Computed values

Mn-Co-Ga compound MnCoGa (space group I4mm)
functional: GGA-PBEsol
compression modulus: 113 GPa

Pd-Co-Pt-Ni compound PdCo2Pt5Ni2 (space group P2/m)
functional: EAM (force field)
compression modulus: 238 GPa

Si6H16O4P2 (space group P-1)
functional: SevenNet-0+D3(BJ) (machine-learned potential)
remark: doubtful: it relaxed to a cell whose proportions differ from the given one's by over 8%
compression modulus: 9 GPa

gold silver phosphide (Au5AgP) (space group P4/mmm)
functional: PET-OMat-S (machine-learned potential)
compression modulus: 111 GPa

NbCrSi3C5 (space group P3m1)
functional: SevenNet-l3i5 (machine-learned potential)
compression modulus: 178 GPa

dicalcium silicate (space group I4/mmm), at 16 GPa
functional: WC
compression modulus: 239 GPa
experiment: Ca2SiO4 (P21/c) at ambient pressure: bulk modulus = 103 GPa (powder)

RnF3 (space group P2_1/c)
functional: rVV10
compression modulus: 19 GPa

Nb2Ru7Co3 (space group Pm)
functional: SevenNet-0 (machine-learned potential)
compression modulus: 256 GPa

Ta-V-Ir compound TaVIr6 (space group P-6m2)
functional: MACE-MPA-0 (machine-learned potential)
compression modulus: 352 GPa

CdZn3S3Se (space group Amm2)
functional: PET-MAD-S 1.6 (machine-learned potential)
compression modulus: 66 GPa

lithium cadmium indium telluride (LiCd2InTe4) (space group I-42m)
functional: GGA-PBEsol
compression modulus: 32 GPa

titanium niobium nitride (Ti3Nb4N7) (space group R-3m)
functional: PET-OMat-S (machine-learned potential)
compression modulus: 275 GPa

Ta-Cu compound Ta7Cu6 (space group R-3m)
functional: ADP (force field)
compression modulus: 193 GPa

Zr-Pd compound ZrPd8 (space group I4/mmm)
functional: SevenNet-l3i5 (machine-learned potential)
compression modulus: 173 GPa

Sr2CdSeO6 (space group Fm-3m), on the lattice of Ba2CdSeO6
functional: BEEF-vdW
compression modulus: 82 GPa

Hf3Ti3CN2 (space group P31m)
functional: PET-OMat-S (machine-learned potential)
remark: doubtful: the cell is unstable against strain in DFT
compression modulus: 150 GPa

Lu-V compound LuV2 (space group P6/mmm)
functional: r²SCAN
compression modulus: 112 GPa

KTaO2 (space group P63/mmc)
functional: GGA-PBEsol
compression modulus: 160 GPa

Au2AgCo2Zn2 (space group C2/m)
functional: PET-OMat-S (machine-learned potential)
compression modulus: 118 GPa

cobalt nickel arsenide (CoNiAs) (space group F-43m)
functional: MACE-MPA-0 (machine-learned potential)
compression modulus: 181 GPa

BaPbO2 (space group P4/mmm), on the lattice of BaCaO2
functional: MACE-MPA-0 (machine-learned potential)
compression modulus: 113 GPa

K2AgAuS2 (space group P-6m2)
functional: MACE-MPA-0 (machine-learned potential)
remark: doubtful: the cell is unstable against strain in DFT
compression modulus: 34 GPa

Au-Cu compound Au2Cu3 (space group C2/m)
functional: PET-OMAD-S (machine-learned potential)
compression modulus: 155 GPa

La4AsSe7 (space group P-4m2)
functional: r²SCAN
compression modulus: 72 GPa

Sc-Ag-Cu compound ScAgCu4 (space group F-43m)
functional: r²SCAN
compression modulus: 132 GPa

chromium antimonate (space group Cmmm)
functional: r²SCAN
compression modulus: 231 GPa

MgCdRh8Zn4Ge2 (space group I4/mmm)
functional: SevenNet-l3i5 (machine-learned potential)
compression modulus: 176 GPa

Mg-Ir-Rh-Zn compound Mg2IrRhZn4 (space group Amm2)
functional: PET-OMAD-S (machine-learned potential)
compression modulus: 86 GPa

Lu-Ag compound LuAg5 (space group C2/m)
functional: SevenNet-0 (machine-learned potential)
compression modulus: 77 GPa

Ba-Mn-Al compound BaMn2Al2 (space group I4/mmm)
functional: MACE-MPA-0 (machine-learned potential)
remark: doubtful: it relaxed to a cell whose proportions differ from the given one's by over 8%
compression modulus: 58 GPa

cobalt iridium silicide (CoIr5Si3) (space group I-4m2)
functional: PET-OMat-S (machine-learned potential)
compression modulus: 226 GPa

In8P7Sb (space group P-4m2), on the lattice of In8As7Sb
functional: GGA-PBEsol
compression modulus: 39 GPa